First-principles data

In the lab, NaClO4 (Cmcm) shows a volume of 13.58 Å³/atom (diffraction). orthorhombic NaClO4 [Cmcm] was studied in PBE0, where its mean atomic volume equals 14 Å^3/atom.

Within HSEsol, CaLu₂Se₄ [C2/m] is found to have a mean atomic volume of 27 Å^3/atom.

K2AuCrF6 [P-3m1] was studied in r²SCAN+U, where its mean atomic volume equals 18 Å^3/atom.

Cu₄TiSe₄ [P-43m] was studied in HSEsol, where its mean atomic volume equals 19 Å^3/atom.

In the lab, Rh3Te2 (Cmcm) shows a volume of 17.70 Å³/atom (diffraction). Rh₃Te₂ [Cmcm] was studied in GGA-PBE, where its mean atomic volume equals 18 Å^3/atom.

Mn₃VO₆ [P-3m1] was studied in r²SCAN+U, where its mean atomic volume equals 11 Å^3/atom.

K₂(BH₄)H [R3m] was studied in GGA-PBE, where its mean atomic volume equals 16 Å^3/atom.

Within r2SCAN meta-GGA, GdRh₄Pb [F-43m] is found to have a mean atomic volume of 18 Å^3/atom.